Calculated properties

* tetragonal SrLaGaO₄ (I4mm): PBEsol harmonic average of the effective mass of holes over crystal directions 2.231 m0
* C6H4BBrO2 (C2/c), -2.25% biaxial strain in the (001) plane, other dimensions held: rVV10 (remark: doubtful) harmonic average of the effective mass of holes over crystal directions 2.948 m0
* hexagonal BaPtO₃ (P6₃/mmc), in the unit cell of BaNiO₃: TPSS (remark: doubtful: the gap is so narrow that the bands may be inverted) harmonic average of the effective mass of holes over crystal directions 0.758 m0
* monoclinic Ga₂AlP₃ (Cm), external pressure of 4 GPa: PBEsol+D3 harmonic average of the effective mass of holes over crystal directions 0.323 m0
* Li6AsBi (P-6m2): r2SCAN harmonic average of the effective mass of holes over crystal directions 0.323 m0, modulus of rigidity (Hill average) 24.89 GPa, Hill-averaged Young's modulus 58.70 GPa, elastic constant C11 74.72 GPa, elastic constant C12 18.82 GPa
* triclinic H₃Se₂ (P1), external pressure of 4 GPa: r2SCAN harmonic average of the effective mass of holes over crystal directions 0.843 m0
* triclinic Cu₃AgNb₄O₁₂ (P1), external pressure of 2.5 GPa: rMS-RPBEl (remark: doubtful) harmonic average of the effective mass of holes over crystal directions 2.420 m0
* tetragonal Pb₂Mg₂SSe₃ (P4mm), ε_biax = +3% in the (110) plane: GLLB-SC harmonic average of the effective mass of holes over crystal directions 0.280 m0
* monoclinic SnGeSi₂O₈ (Pm): mTASK harmonic average of the effective mass of holes over crystal directions 1.377 m0
* triclinic C₄H₆N₂S₄ (P1̄), external pressure of 1 GPa: r²SCAN+D3(BJ)-ATM (remark: doubtful) harmonic average of the effective mass of holes over crystal directions 4.026 m0
* trigonal Al₆Se₅S (P3m1), external pressure of 1.5 GPa: TASK harmonic average of the effective mass of holes over crystal directions 0.556 m0
* 4H-GaSe, applied [11̄00]–[112̄0] shear of +1.5%: r²SCAN+D3(BJ) harmonic average of the effective mass of holes over crystal directions 0.309 m0, E_strain 0.688 meV/atom, shear stress σs 0.588 GPa; vs expt.: GaSe (P63mc): hole mass = 1.33 m_e (film, 2 layers, in the basal plane, room-temperature ARPES)
* ordered InSe₀.₅S₀.₅, 2D sheet: GLLB-SC harmonic average of the effective mass of holes over crystal directions 4.037 m0
* trigonal CaCdZn₂O₄ (P3m1): r2SCAN harmonic average of the effective mass of holes over crystal directions 1.673 m0
* trigonal RaZn₂P₂ (P3̄m1): TM harmonic average of the effective mass of holes over crystal directions 0.222 m0
* rhombohedral Ag₂TiBr₆ (R3̄): vdW-DF-C09 (remark: doubtful) harmonic average of the effective mass of holes over crystal directions 1.704 m0
* tetragonal Mg₂TiO₄ (I4̄2d): r2SCAN harmonic average of the effective mass of holes over crystal directions 2.466 m0
* cyclododecasulfur (S), external pressure of 6 GPa: r²SCAN+D3(BJ) (remark: doubtful) harmonic average of the effective mass of holes over crystal directions 0.990 m0
* orthorhombic ScOI (Pmmn): r²SCAN+D3(BJ) harmonic average of the effective mass of holes over crystal directions 0.903 m0, modulus of rigidity (Hill average) 24.09 GPa, Hill-averaged Young's modulus 59.42 GPa, VRH Poisson's ratio 0.233
* In3Ga5Se5S3 (P3m1), -0.75% biaxial strain in the (0001) plane: rev-vdW-DF2 harmonic average of the effective mass of holes over crystal directions 0.247 m0, E_strain 0.993 meV/atom, mean in-plane stress (negative in compression) -0.760 GPa
* triclinic Be₂SnGePAs₃ (P1), external pressure of 1.5 GPa: r2SCAN harmonic average of the effective mass of holes over crystal directions 0.218 m0
* Pb2Te3 (P1): r2SCAN harmonic average of the effective mass of holes over crystal directions 0.366 m0
* rhombohedral Pb₄HgS₅ (R3̄m): PBEsol harmonic average of the effective mass of holes over crystal directions 0.346 m0
* trigonal ordered Hg₀.₂₅Zn₀.₇₅S (P3m1), +2% biaxial strain parallel to (0001), zero out-of-plane strain: r2SCAN harmonic average of the effective mass of holes over crystal directions 0.469 m0, E_strain 8.059 meV/atom, mean in-plane stress (negative in compression) 2.939 GPa